DFT results

LDA predicts that BaCdPF (P4/nmm) (+4.5% biaxial strain in the (001) plane) has a mean atomic volume of 22 Å³/atom.
PBE gives PbSrTi2O6 (P4mm) (+3% uniaxial strain along [110]) a calculated E_g of 1.9 eV. Experimentally, Pb0.5Sr0.5TiO3 (alloy) has an optical gap of 3.55 eV (film).
r²SCAN gives Ge₂SiN₄ (Pm, #6) (remark: doubtful) a directional harmonic mean hole mass ⟨1/m_h*⟩⁻¹ of 6.239 m0.
SCAN gives SbVSe₄ (P-6m2, #187) a density of states within about 0.2 eV of the Fermi energy of 0.312 states/eV per atom, a spin polarisation near the Fermi level of 21.34 % and a highest spin moment of any atom of 1.223 μB.
MACE-MPA-0 (machine-learned potential) predicts that MgHgSe₂ (R3m, #160) ((0001) in-plane biaxial strain of +1.6%) (remark: without LO-TO splitting) has a top zone-centre optical mode of 257 cm⁻¹.
PBEsol predicts that Hg₄S₃Te (P3m1, #156) has a softest optical mode frequency at q = 0 (negative if unstable) of 14.52 cm⁻¹.
PET-OMat-S (machine-learned potential) predicts that GeSiO₄ (P2₁, #4) ((001) in-plane biaxial strain of -0.5%) has a softest optical mode frequency at q = 0 (negative if unstable) of 64.68 cm⁻¹.
PBE+D3(BJ) gives In₃B₅Sb₈ (P3m1, #156) a mean atomic volume of 21 Å³/atom.
LDA+SOC gives Al₂AsBi (P3m1, #156) (remark: doubtful) an elastic modulus C44 of 20.18 GPa, an isotropic Poisson ratio (VRH) of 0.296, a longitudinal sound velocity v_l (polycrystalline) of 4.122 km/s, a polycrystalline shear wave velocity of 2.219 km/s and a θ_D from the mean sound velocity of 247.6 K.
rigid-ion Morse (force field) gives Ca₅ZnO₆ (P-6m2, #187) ((0001) in-plane biaxial strain of +1.5%) a strain-induced change in total energy of 4.278 meV atom⁻¹ and a mean in-plane stress σ_∥ (positive = tensile) of 2.732 GPa.
LDA gives Al₃P₂As (Imm2, #44) ((001) in-plane biaxial strain of +2.4%, no out-of-plane cell relaxation) a static relative permittivity of 11.
PBE predicts that AlGaN₂ (P3m1, #156) has a calculated E_g of 2.9 eV.
PBEsol gives TiMoSi₄ (Amm2, #38) a formation energy of -0.4 eV atom⁻¹.
SevenNet-l3i5 (machine-learned potential) gives PbGeCSi (R3m, #160) (at 16 GPa) a mean atomic volume of 16 Å³/atom.
LDA predicts that Ga₃AlAs₄ (R3m, #160) has a calculated E_g of 0.5 eV. Measurements on Ga0.75Al0.25As (alloy, F-43m) find a band gap of 1.81 eV (film, 300 K, direct, reflectivity).
EAM (force field) gives Fe₃PtNi₃ (R3m, #160) a mean atomic volume of 12 Å³/atom.
PBEsol gives BaPd₅ (P6/mmm, #191) an elastic modulus C33 of 227.3 GPa, an elastic modulus C44 of 59.71 GPa, an isotropic Poisson ratio (VRH) of 0.322, a longitudinal sound velocity v_l (polycrystalline) of 4.360 km/s, a polycrystalline shear wave velocity of 2.235 km/s and a θ_D from the mean sound velocity of 280.8 K.
PBE gives Cr₂SiO₄ (Fddd, #70) (uniaxial strain ∥ [001]: +1.5%) a highest spin moment of any atom of 2.730 μB, a strain-induced change in total energy of 1.920 meV atom⁻¹ and a tension-positive uniaxial stress of 3.670 GPa.
SCAN gives Hf₂GeSiO₈ (Pm, #6) a calculated E_g of 3.1 eV.
PBE gives Li6SiWTe8 (P-42m) (+1.6% biaxial strain in the (001) plane) a mean atomic volume of 38 Å³/atom.
PBE+D3(BJ) gives W₄SeTe₇ (Pm, #6) ((001) in-plane biaxial strain of +3%) a longest center-to-vertex distance in the Se coordination polyhedron of 2.751 angstrom and a strain perpendicular to the (001) plane of -3.093 %.
PET-MAD-S 1.6 (machine-learned potential) gives CuInSe₂ (P3m1, #156) ((0001) in-plane biaxial strain of +2%) a softest optical mode frequency at q = 0 (negative if unstable) of 34.16 cm⁻¹.
PBEsol gives Sn₅Ge₆Si₃ (R3m, #160) ((0001) in-plane biaxial strain of -1%) a calculated E_g of 0.0 eV.
PBE gives Tm₂Ni₇AlAs₃ (I-4m2, #119) a lattice parameter a of 3.951 angstrom and a unit-cell parameter c of 24.58 angstrom.
PBE gives Ta₆Cr₃Co₃C₂ (Imm2, #44) a net magnetization of 0.0 μ_B/atom.
r²SCAN predicts that MgGeSb2 (R3m) has a mean atomic volume of 32 Å³/atom.
PBE predicts that TiNi₃GeSi₃ (Pm, #6) ((001) in-plane biaxial strain of +4.5%) has a mean atomic volume of 14 Å³/atom.
revPBE gives B8 MgTe ((10-10) in-plane biaxial strain of +2%) a softest optical mode frequency at q = 0 (negative if unstable) of 81.14 cm⁻¹, an orientationally averaged electronic relative permittivity ε_r,∞ of 8.866 and a zero-frequency electronic refractive index (directional average) of 2.978.
PBE gives TiO₂(B) (C2/m, #12) (uniaxial strain ∥ [010]: +1%) a mean atomic volume of 12 Å³/atom. In the lab, unstrained TiO2 (P42/mnm) shows a volume of 10.41 Å³/atom (diffraction).
PBEsol predicts that La₃TiAl₂O₉ (Cmmm, #65) ((001) in-plane biaxial strain of +0.8%) has a net magnetization of 0.1 μ_B/atom.
LAK gives SrSnO₃ (Imma, #74) (remark: doubtful) a directional harmonic mean hole mass ⟨1/m_h*⟩⁻¹ of 1.717 m0.
PBE gives C (Fd-3m) (+1% biaxial strain in the (001) plane, other dimensions held) (remark: without LO-TO splitting) a top zone-centre optical mode of 1271 cm⁻¹. When unstrained C (diamond, Fd-3m) is measured, the highest zone-centre phonon is 1332 cm⁻¹ (single crystal, Raman).